DFT results

formula	symmetry	case	theory	remark	result	observed
TaNbTiN3	P-6m2	+1% uniaxial strain along [11-20]	PET-OMat-S (machine-learned potential)	-	energy relative to the unstrained cell 1.492 meV/atom; uniaxial stress, positive in tension 4.459 GPa	-
3C-SiC	-	-	DFT (PBE)	-	volume 10.6 Å³/atom	volume 10.35 Å³/atom (diffraction)
Si6Ge5Sn	#156	uniaxially strained by -2% along [0001]	DFT (PBEsol)	-	lattice constant a 3.987 Å; lattice constant c 19.16 Å; density 4.093 g/cm³; mean distance to the nearest neighbour 2.394 Å; shortest distance from Ge to its first shell of neighbours 2.378 Å; longest distance from Ge to its first shell of neighbours 2.530 Å	-
ScSbTe3	-	freestanding sheet	PBE+rVV10L	-	electron affinity 4.38 eV	-
AuTe2I	Pmma	+4.5% shear strain between [010] and [100]	DFT (r2SCAN)	doubtful	density of states within about 0.2 eV of the Fermi level 0.103 states/eV per atom	-
Ga2TeSe	P-6m2	-	PBE+D3(BJ)	-	lattice constant a 3.937 Å; lattice constant c 16.11 Å; density 5.314 g/cm³; mean distance to the nearest neighbour 2.512 Å; shortest distance from Ga to its first shell of neighbours 2.430 Å; longest distance from Ga to its first shell of neighbours 2.641 Å	-
Hf2GeSiO8	Cmm2	-	PET-OMat-S (machine-learned potential)	-	bulk modulus 212 GPa	-
TiGeSi	#43	-	DFT-LDA	-	lattice constant a 4.845 Å; lattice constant b 8.548 Å; lattice constant c 8.301 Å; density 5.742 g/cm³; mean distance to the nearest neighbour 2.549 Å; shortest distance from Ge to its first shell of neighbours 2.553 Å	-